Calculated properties

K4ZnSb2 (R-3m) was studied in HISS+SOC, where its calculated minimum direct band gap equals 1.501 eV.
Measurements on LaLuO3 (perovskite, Pnma) find an optical gap of 5.6 eV. Within HSE06, LaLuO3 (R-3) is found to have a calculated minimum direct band gap of 5.920 eV.
Within r2SCAN+rVV10+SOC, Cd1 S2 Zn1 (110) (Pmn2_1) (film thickness 13.7 Å) is found to have a calculated minimum direct band gap of 2.129 eV.
Within HSE06, Al2 As1 In3 P4 (C2) is found to have a calculated minimum direct band gap of 2.171 eV.
Cd1 Te2 Zn1 (010) (Pmc2_1) (film thickness 7.7 Å) was studied in HSE12s, where its calculated minimum direct band gap equals 2.460 eV.
Within HSE06, Na2 P1 S4 Tl1 (100) (I-42m) (film thickness 7.0 Å) is found to have a calculated minimum direct band gap of 3.376 eV.
Within HSE06, Ba4 Br1 Sb1 Te2 (I4/mmm) is found to have a calculated minimum direct band gap of 1.257 eV and a mh* (harmonic average over directions) of 0.414 mₑ.
As measured, bulk S3 Sn1 Zr1 (Pnma) has a band gap of 1.21 eV (powder, optical measurement). Within HSE06, S3 Sn1 Zr1 (010) (Pnma) (film thickness 5.5 Å) is found to have a calculated minimum direct band gap of 2.469 eV.
Within HSE06, As1 Cd1 In1 S1 (R3m) is found to have a calculated minimum direct band gap of 0.848 eV and a mh* (harmonic average over directions) of 0.151 mₑ.
Within HSE06, As5 B1 Ga2 In2 (11-20) (R3m) (film thickness 4.0 Å) is found to have a calculated minimum direct band gap of 2.234 eV.
B1 C1 Na1 (11-20) (P6_3/mmc) (film thickness 4.2 Å) was studied in optB88-vdW, where its calculated minimum direct band gap equals 0.945 eV.
A sheet of CaThI6 (C2/m) (1 layer) was studied in HSE06+D3(BJ), where its calculated minimum direct band gap equals 3.735 eV.
Within r2SCAN+D4, a two-dimensional crystal of uranyl metaborate (C2/c) (2-layer slab) is found to have a calculated minimum direct band gap of 2.855 eV.
Within r²SCAN, the (100) surface of GaAl4As2Sb3 (I-4m2) (8.4 Å film) is found to have a calculated minimum direct band gap of 1.153 eV.
Within HSE06, As1 Ba1 Ca1 Cd1 P1 (Cmc2_1) is found to have a calculated minimum direct band gap of 1.594 eV.
Within HSE06+D3(BJ), a sheet of Lu2PbCl2 (R-3m) (1 layer) is found to have a calculated minimum direct band gap of 1.102 eV.